First-principles data

Within PBE, Ba2HfZrAs4 in P4mm is found to have a density of states within about 0.2 eV of the Fermi energy of 0.066 states/eV per atom.
Ni5Zn4Si (nickel zinc silicide) in No. 123 was studied in PBE, where its density of states within about 0.2 eV of the Fermi energy equals 0.384 states/eV per atom.
ScAl3O6 (scandium aluminum oxide) in No. 8 was studied in MACE-MPA-0+D3(BJ) (machine-learned potential), where its V/N equals 10.1 A^3/atom.
Within LDA, PtSiCSn in No. 156 is found to have a density of states within about 0.2 eV of the Fermi energy of 0.348 states/eV per atom.
Within PET-OMat-S (machine-learned potential), intermetallic LuHfNbAl in No. 25 is found to have a lowest optical phonon frequency at Γ (imaginary shown as negative) of 60.21 1/cm.
HfZr3O8 (hafnium zirconium oxide) in No. 3 was studied in PBE, where its Zr-site bond length averaged over the 6 nearest neighbours equals 2.124 Å.
Bi2Se (bismuth selenide) in No. 141 was studied in PBEsol, where its theoretical density equals 8.781 g cm⁻³, its mean distance to the closest neighbouring atom equals 2.938 Å, its unit cell dimension a equals 8.169 Å, its unit-cell edge length c equals 5.633 Å and its Bi-site bond length averaged over the 6 nearest neighbours equals 3.121 Å.
Within SevenNet-l3i5 (machine-learned potential), Pb3Zr2TiO9 in Amm2 is found to have a formation energy from the elements of -2.38 eV atom⁻¹.
Within PBEsol, intermetallic Ni6GaAl in No. 123 ((001)-plane biaxial strain: +3%, cell clamped out of plane) is found to have a density of states within about 0.2 eV of the Fermi energy of 0.951 states/eV per atom, a spin polarisation of the electronic states near the Fermi level of -45.48 %, a max. atomic spin moment ms of 0.274 Bohr magnetons, a strain energy per atom of 23.93 meV per atom and an average in-plane normal stress (+ tensile, − compressive) of 11.21 GPa.
Within PBE+D3(BJ), Bi3SbS3Te3 in R3m (+2% uniaxial strain along [1-100]) is found to have an average strain perpendicular to the loading direction of -0.665 %.
Within PET-OMAD-S (machine-learned potential), HfNi2Si2 (hafnium nickel silicide) in No. 139 (biaxially strained by +1.2% in the (001) plane) is found to have a V/N of 13.4 A^3/atom.
Within LDA, AlB2P3 in No. 63 (at 2 gigapascals) is found to have a V/N of 16.1 A^3/atom.
Sc3InAl2N6 (scandium indium aluminum nitride) in No. 38 was studied in mBJ, where its directionally averaged hole effective mass (harmonic mean) equals 0.532 m_e.
Sc5Al3N8 in R-3m (at 8 GPa) was studied in r²SCAN+rVV10, where its directionally averaged hole effective mass (harmonic mean) equals 0.443 m_e.
Within LDA, ScInAl2N4 (scandium indium aluminum nitride) in No. 10 is found to have a V/N of 9.9 A^3/atom.
B1 NaBr (biaxially strained by -1.2% in the (001) plane) was studied in PBE, where its V/N equals 26.8 A^3/atom. Experimentally, unstrained NaBr (Fm-3m) has a volume of 26.65 Å³/atom (305 K, diffraction).
Within r2SCAN, intermetallic Nb3Ta3PtAl in No. 146 ((0001)-plane biaxial strain: +2.25%, cell clamped out of plane) is found to have a density of states within about 0.2 eV of the Fermi energy of 1.221 states/eV per atom, a strain energy per atom of 22.98 meV per atom and an average in-plane normal stress (+ tensile, − compressive) of 9.259 GPa.
Within PBEsol, HfTaN2 (hafnium tantalum nitride) in No. 5 is found to have a density of states within about 0.4 eV of the Fermi energy of 0.320 states/eV per atom.
Within PET-OMat-S (machine-learned potential), La2NiInSb4 (lanthanum nickel indium antimonide) in No. 115 is found to have a V/N of 26.3 A^3/atom.
Within LDA, CuPdOSe in No. 8 is found to have a Cu-site bond length averaged over the 3 nearest neighbours of 1.959 Å.
B2 FeCo in No. 221 was studied in PBEsol, where its unit cell dimension a equals 2.799 Å, its theoretical density equals 8.691 g cm⁻³ and its mean distance to the closest neighbouring atom equals 2.424 Å. In the lab, it shows a = 2.85 Å (simple cubic) and a density of 8.2 g/cm³ (wairauite).
Within PBEsol, layered LiCoO2 in R-3m (+1.5% uniaxial strain along [0001]) is found to have a V/N of 8.0 A^3/atom. As measured, unstrained LiCoO2 (R-3m) has a volume of 8.04 Å³/atom (298 K, diffraction).
CoAl2 in P-3m1 was studied in LDA, where its magnetization M equals 0.14 μ_B/atom.
Within PBE+D3(BJ), AlGa3B4N4P4 in No. 187 (biaxially strained by +3% in the (0001) plane) is found to have an ε⊥ (normal to the (0001) plane) of -0.175 %.
ScTlMo2O8 (scandium thallium molybdenum oxide) in No. 164 (uniaxial strain ε = +2.4% along [0001]) was studied in PET-OMat-S (machine-learned potential), where its V/N equals 19.4 A^3/atom.
HgCdSeTe in No. 38 was studied in PBEsol, where its formation energy from the elements equals -0.20 eV atom⁻¹.
Li2BiVO6 (lithium bismuth vanadium oxide) in No. 146 (constrained to the Li2BiNbO6 lattice) was studied in PBE, where its effective mass of electrons equals 1.21 m_e.
Pb4C3Ge in R3m was studied in LDA, where its formation energy from the elements equals 1.25 eV atom⁻¹.
Within PET-OMAD-S (machine-learned potential), intermetallic Al2Ru in No. 225 is found to have a V/N of 16.3 A^3/atom.
Sr2HfFeO6 (strontium hafnium iron oxide) in No. 225 ((001)-plane biaxial strain: +1.6%, cell clamped out of plane) was studied in SevenNet-0 (machine-learned potential), where its strain energy per atom equals 4.304 meV per atom and its average in-plane normal stress (+ tensile, − compressive) equals 3.455 GPa.
Within LDA, YSc2In2N5 (yttrium scandium indium nitride) in No. 44 is found to have an effective mass of electrons of 0.27 m_e.
Within PBE, Sr2HfZrO6 in Pmm2 is found to have a formation energy from the elements of -3.48 eV atom⁻¹.